trigonal RbCaSbBr$_6$ [P$\bar{3}$1m, #162] was studied in r2SCAN+rVV10 (remark: doubtful: it includes the strain energy of another functional's geometry), where its ΔH$_f$ equals -1.63 eV per atom.

Within LDA, monoclinic C$_7$H$_4$Br$_2$O [P2$_1$/m, #11] is found to have a calculated band gap E$_g$ of 1.97 eV.

Within LDA, alpha-Sr2VO4 [I4/mmm] (-1.5% biaxial strain in the (100) plane, other dimensions held) is found to have a calculated band gap E$_g$ of 0.00 eV. Experiment gives Sr2VO4 (I4/mmm) a band gap of 0.2 eV (film, optical conductivity).

Within HSE06, orthorhombic Cu$_4$AlGa [Pmmm, #47] is found to have a ΔH$_f$ of -0.17 eV per atom.

Within rMS-RPBEl, rhombohedral In$_5$B$_3$As$_5$Sb$_3$ [R3m, #160] is found to have a density of electronic states g(E) within roughly 0.4 eV on either side of the Fermi level of 0.187 states/eV per atom.

tetragonal AgCu$_2$SbS$_4$ [I$\bar{4}$2m, #121] was studied in HSE06, where its calculated band gap E$_g$ equals 0.74 eV.

rhombohedral TiNb$_3$Co$_7$Cu [R3m, #160] was studied in BEEF-vdW (remark: doubtful: it includes the strain energy of another functional's geometry), where its ΔH$_f$ equals -0.09 eV per atom.

hexagonal CoCN$_2$ [P6$_3$/mmc, #194] was studied in PBEsol, where its mass density equals 4.805 g/cc, its mean nearest-neighbour distance equals 1.430 Å, its length of lattice vector a equals 2.936 Å, its lattice parameter c equals 9.165 Å and its ⟨d⟩ from the Co site to its 6 NNs equals 1.993 Å.

tetragonal FePd$_4$ [I4/m, #87] (parallel magnetic moments) was studied in v2-sregTM, where its magnetization M equals 0.90 μ_B/atom.

orthorhombic SrFeAl$_2$ [Cmcm, #63] was studied in HSE06 (remark: not the ground state), where its density of electronic states g(E) within roughly 0.2 eV on either side of the Fermi level equals 0.412 states/eV per atom, its spin polarization ratio near the Fermi energy equals -11.37 % and its largest local spin magnetic moment μ$_{spin}$ equals 3.014 Bohr magnetons.

Within PBEsol, rhombohedral AlCo$_3$Ag [R3m, #160] is found to have a ΔH$_f$ of 0.11 eV per atom.

orthorhombic Fe$_5$In [Cmmm, #65] was studied in r2SCAN, where its V/N equals 13.3 Å³/atom.

ferrocene (C$_{10}$H$_{10}$Fe) [P2$_1$/c, #14] (at a pressure of 2 GPa) was studied in DD-r2SCANH, where its calculated band gap E$_g$ equals 6.81 eV.

HfNb3Co8Al4 [Pm-3m] was studied in SevenNet-l3i5 (machine-learned potential), where its ΔH$_f$ equals -0.50 eV per atom.

Within PBEsol, tetragonal NpS$_2$ [P4/nmm, #129] is found to have a magnetization M of 1.17 μ_B/atom.

Within r2SCAN, hexagonal NbZrN$_2$ [P$\bar{6}$m2, #187] is found to have a ΔH$_f$ of -1.57 eV per atom.